First-principles data

| Crystal | Symmetry | Case | Method | Remark | Conduction band minimum below the vacuum level [eV] | experiment |
|---|---|---|---|---|---|---|
| Al2BN3 | Cmc2_1, #36 | (100)-oriented surface, 4.5 Å film | r2SCAN+D4 | - | 2.40 | - |
| In2Ga4Se3Te2S | - | sheet | HSE06@PBE | doubtful | 3.42 | - |
| Mg2HgZnO4 | Amm2 | (010) surface, 15.9 Å film | PBE+D3 | - | 5.05 | - |
| alpha-GeSe | Pnma | sheet, 3 layers | PBE | - | 3.57 | GeSe (Pnma): electron affinity 4.27 eV (ionisation energy less the band gap) |
| In2TeSe | R3m | sheet, 1 layer | r2SCAN+D3(BJ) | doubtful | 3.97 | - |
| Sn2SSe | P2_1/m, #11 | freestanding sheet, 1 layer | HSE06@PBE | - | 3.13 | - |
| AlGaLa2O6 | R-3, #148 | (11-20)-oriented surface, 10.8 Å film | PBE+D3(BJ) | - | 2.81 | - |
| B1 MgO | - | (001)-oriented surface, 12.6 Å film | PBE+D3 | - | 1.02 | MgO (Fm-3m): electron affinity 1.2 eV |
| Zn4CdS4Te | R3m, #160 | (11-20)-oriented surface, 4.0 Å film | PBE | - | 3.38 | - |
| AlScN2 | C2/m, #12 | (010)-oriented surface, 7.6 Å film | LAK | - | 2.86 | - |
| AgCl | - | (001) slab, about 11 Å thick, with Na for the outermost Ag | vdW-DF-cx | - | 2.96 | - |
| Al2GaIn2P5 | R3m, #160 | (11-20)-oriented surface, 6.0 Å film | r2SCAN0+D4 | - | 4.30 | - |